Simulation summary

Calculations on BaSrZn (space group P4/nmm) with DFT (r2SCAN) yield a λ⟨ω²⟩ (r2SCAN, with any SOC correction) of 32 meV² and a logarithmic moment ω_log of the Eliashberg spectral function at the r2SCAN level, after any spin-orbit correction of 8.0 meV.
With DFT (r2SCAN), we obtain for Y₄CN (space group Imma) a bulk modulus B of 79 GPa.
Calculations on DyMg₅Bi₄ (space group P3̄m1) with DFT (r2SCAN) yield a ρ_calc of 6.52 g/cm^3, a signed distance to the hull of all other phases (positive above) of 49 meV per atom and a Fermi-level density of states of 0.27 per eV per atom.
Calculations on orthorhombic LiGaSe₂ with DFT (r2SCAN) yield a heat of formation of -1.05 eV per atom.
With r2SCAN+U, we obtain for La₄Cu₃MoO₁₂ (space group P2₁/m) a ρ_calc of 5.75 g/cm^3 and a signed distance to the hull of all other phases (positive above) of 16 meV per atom.
With r2SCANh, we obtain for AlN a heat of formation of -1.66 eV per atom. In the lab, it shows a formation enthalpy of -318 kJ/mol (hexagonal, 298 K).
Calculations on ScRh₃B (space group Pm3̄m) with DFT (r2SCAN) yield a volume of 13.7 Å³/atom. In the lab, it shows a volume of 13.56 Å³/atom (diffraction).
With DFT (r2SCAN), we obtain for LiPd₂PtB (space group P6̄2m) a ratio of the two largest principal plasma energies (smaller/larger) of 0.54, a solar absorptance of a flat surface of 39 %, a daylight transmittance at a film thickness of 10 nm of 28 %, a −Re(ε)/Im(ε) at a wavelength of 633 nm of 0.332, an optical reflectivity at a wavelength of 633 nm of 59 % and a ΔR between polarizations at 633 nm of 8 points.
Calculations on YTi2Fe9 (space group P4/mbm) (double counting: fixed, bands: r2scan, kelvin: 600) with r2SCAN+DMFT at 600 K with a fixed double counting, paramagnetic, with an assumed rate for phonons yield a DMFT resistivity at 600 K of 103 μΩ-cm and a S(600 K) from paramagnetic DMFT of 0.0 uV/K.
With Boltzmann equation in r2SCAN+U, we obtain for CuV₅O₁₂ (space group C2) a relative contribution of phonon coherences to the lattice thermal conductivity at room temperature (BTE, r2SCAN+U) of 42.05 % and a r2SCAN+U BTE mode-averaged phonon linewidth normalized by frequency at room temperature of 5.90 %.
Calculations on MgNiGe₂O₆ (space group C2/c) with r2SCAN+U, with HSE06's ε∞ yield an ω_max(Γ) with LO–TO splitting of 890 cm-1 and a largest principal refractive index of 1.86.
With hybrid DFT (HSE06), we obtain for CuPtF6 (space group P-1) (temperature: 300) a HSE06-BTE ratio of four-phonon to total scattering for heat-conducting modes at room temperature of 10.5 % and a Λ_50 at room temperature (phonon BTE, HSE06) of 9.9 nm.
With DFT (r2SCAN), we obtain for Gd₂ZrO₅ (space group Cmcm) a MFP below which phonons contribute 50% of κ_lat at room temperature (r²SCAN, BTE) of 60.4 nm and a four-phonon contribution to the total scattering rate of heat-carrying phonons at room temperature (BTE, r2SCAN) of 5.7 %.
With hybrid DFT (HSE06), we obtain for BaMg₂S₃ (space group C2/m) a computed minimum direct energy gap of 2.91 eV, a computed E_gap with SO coupling of 2.90 eV, a ρ_calc of 3.49 g/cm^3 and a signed distance to the hull of all other phases (positive above) of 73 meV per atom.
Calculations on Rb₂GeSe₃ (space group C2/m) with r2SCAN+rVV10 yield a heat of formation of -1.03 eV per atom.
With DFT (r2SCAN), we obtain for BaSn₂Bi (space group Cm) a Fermi velocity (RMS average) of 4.88 10⁵ m/s.